First-principles data

Experimentally, Fe2O3 (R-3c) has a bulk modulus of 231 GPa (powder, X-ray diffraction under hydrostatic compression below 30 kbar).
Q: What does a learned potential, Reuss's bound at 300 K, on a structure that the potential relaxed and DFT didn't give for Fe2O3 [C2]?
A: The Reuss bulk modulus at 300 K by a learned potential is 174 GPa.

Q: What does PBE give for CoGeTe [P21/c]?
A: The density is 7.84 g/cm³, the energy above competing phases is -9 meV/atom and the cohesive energy is 3.94 eV/atom.